DFT results

1. WSe2 (#187): GFN1-xTB (tight binding) (remark: doubtful: it relaxed to a cell whose proportions differ from the given one's by over 8%) hole effective mass (harmonic mean over directions) 1.489 m0 [experiment: WSe2 (monolayer, P63/mmc): hole mass = 0.45 m_e (monolayer, temperature dependence of Shubnikov-de Haas oscillation amplitude)]
2. NaMgAsO4 (#82): DFT-HSE06 computed E_g (direct) 5.968 eV
3. Mo2PtS6 (P-3m1): DFT-HSE06 electronic DOS in a window of about ±0.2 eV centered on the Fermi energy 0.148 states/eV per atom
4. Cs2SiCl5Br (#107): DFT-HSE06 electron effective mass m* 0.63 m0
5. TcPdO4 (#14), under biaxial strain of +3% in the (001) plane, other dimensions fixed: TASK computed band gap 0.00 eV
6. Cu4Al (#198), biaxial ε_∥ = +2%, (110) plane: DFT-r2SCAN ρ_calc 7.486 g/cm3, ⟨d_NN⟩ 2.455 Å, minimum first-shell distance around Al 2.360 Å, longest Al bond length in the first coordination shell 2.702 Å, relative change in the (110) interplanar spacing -1.789 %
7. SnZnSSe (#156), biaxial ε_∥ = +2%, (0001) plane: DFT-HSE06 (remark: doubtful) electron effective mass m* 0.16 m0
8. Ti3C2N (#71): PET-OMAD-S (machine-learned potential) formation enthalpy -1.32 eV/atom